1. Sc<sub>5</sub>HfTi<sub>2</sub>N<sub>8</sub> [P2/m]: r2SCAN, for the best-conducting or the mean polarisation ħω_p of the lowest plasmon (most conductive polarisation or polarisation average) 1.94 eV
2. FeCoPd<sub>2</sub> [P4/mmm]: DFT (r2SCAN) total magnetic moment per atom 1.5 μ_B/atom
3. Tl<sub>2</sub>Sr<sub>2</sub>O<sub>5</sub>(1 3 1) surface [Cmc2<sub>1</sub>]: DFT (r2SCAN) γ<sub>surf</sub> 0.7 J m⁻²
4. BaCaMgWN<sub>4</sub> [P-1]: DFT (r2SCAN) total magnetic moment per atom 0.0 μ_B/atom
5. Cu<sub>3</sub>HfO<sub>4</sub> [C2/m]: r2SCAN+U density ρ 6.93 g/cm3, decomposition energy ΔE<sub>d</sub> (compound minus competing phases) 84 meV atom⁻¹
6. TlBaAl3O6 [P-43m]: DFT (r2SCAN) density ρ 3.95 g/cm3, decomposition energy ΔE<sub>d</sub> (compound minus competing phases) 67 meV atom⁻¹, cohesive energy (E<sub>coh</sub>) 5.80 eV per atom
7. Sc2AuZn [P4/mmm]: DFT (r2SCAN) density ρ 7.74 g/cm3, decomposition energy ΔE<sub>d</sub> (compound minus competing phases) -8 meV atom⁻¹, N(E<sub>F</sub>) 0.40 per eV per atom
8. ordered Cd<sub>0.5</sub>Zn<sub>0.5</sub>P<sub>2</sub>(1 1 1) surface [C2]: DFT (r2SCAN) (remark: may be polar) γ<sub>surf</sub> 0.6 J m⁻²
9. Ag<sub>2</sub>SiS<sub>3</sub>(1 1 0) surface [Imm2]: r2SCAN+rVV10 γ<sub>surf</sub> 0.4 J m⁻²
10. Rb<sub>2</sub>Hg<sub>3</sub>Se<sub>2</sub>S<sub>2</sub> [Pbcn]: DFT (r2SCAN) total magnetic moment per atom 0.0 μ_B/atom
11. CoNi [Pmma]: DFT (r2SCAN) largest atomic magnetic moment 2.04 μ_B, saturation magnetic polarisation J<sub>s</sub> 1.45 T, spin polarization ratio at the Fermi energy (absolute value) 51 %, energy of the lowest non-ferromagnetic order relative to the ferromagnetic state 102 meV per magnetic atom [lab value: CoNi (alloy, Fm-3m): ordered moment = 1.8 μB (for Co, neutron diffuse scattering); CoNi (Fm-3m): saturation moment per atom = 1.2 μB (extrapolated to 0 K and infinite field, magnetic induction)]
12. In<sub>2</sub>SnTe<sub>3</sub> [Immm]: DFT (r2SCAN) calculated band-gap energy 0.0 eV
13. Cd<sub>3</sub>Zn<sub>2</sub>TeSe<sub>4</sub> [Imm2]: r2SCAN+rVV10 heat of formation -0.7 eV per atom
14. (C<sub>2</sub>H<sub>6</sub>)(CH<sub>4</sub>)(HCl)<sub>2</sub>(PBrF<sub>2</sub>) [P1], (1 0 2) surface: r2SCAN+rVV10 (remark: perhaps lowered by a distortion) γ<sub>surf</sub> 0.1 J m⁻²
15. Zn10Ni3O16 [C2/m], (111) surface, no spin: r2SCAN+U γ<sub>surf</sub> 1.2 J m⁻²
16. MgZnS2 [P-4m2]: ensemble Monte Carlo (on r2SCAN's valleys corrected by HSE06) electron drift velocity reduction from E<sub>peak</sub> to 2E_peak 24 %, electron v<sub>d</sub>,max 1.82 10⁷ cm/s, electric field to reach 90% of the maximum electron drift velocity 90 kV/cm, μ<sub>e</sub> along the field (Monte Carlo) 330 cm2/V·s, field strength at which the electron drift velocity v<sub>d</sub> peaks 120 kV/cm, electron ⟨E⟩ at 100 kV/cm 0.200 eV
17. Cs<sub>2</sub>CdGeS<sub>4</sub> [Pca2<sub>1</sub>]: hybrid DFT (HSE06) calculated smallest valence-to-conduction band separation at the same k-point 3.27 eV
18. Pd<sub>2</sub>P<sub>3</sub>S(0 1 0) surface [P2<sub>1</sub>]: r2SCAN+rVV10 γ<sub>surf</sub> 1.0 J m⁻²
19. TlBi [R-3m]: DFT (r2SCAN) density ρ 10.80 g/cm3, cohesive energy (E<sub>coh</sub>) 2.11 eV per atom, N(E<sub>F</sub>) 0.564 per eV per atom
20. Po<sub>2</sub>Te [C2]: optB86b-vdW density ρ 8.40 g/cm3, decomposition energy ΔE<sub>d</sub> (compound minus competing phases) -12 meV atom⁻¹
21. BSCl [P6<sub>3</sub>mc]: r2SCAN+rVV10 total magnetic moment per atom 0.0 μ_B/atom
22. magnesium bromide(0001) surface [P-3m1]: r2SCAN+rVV10 γ<sub>surf</sub> 0.1 J m⁻²
23. CdSbAs [I2<sub>1</sub>2<sub>1</sub>2<sub>1</sub>], temperature: 300: r2SCAN+rVV10 c-axis κ<sub>lat</sub> at 300 K from first-principles Boltzmann transport (r²SCAN) 3.44 W m-1 K-1
24. CoSnTa<sub>2</sub>O<sub>8</sub> [C2/c]: r2SCAN+U largest atomic magnetic moment 2.63 μ_B, saturation magnetic polarisation J<sub>s</sub> 0.00 T, energy of the lowest non-ferromagnetic order relative to the ferromagnetic state -1 meV per magnetic atom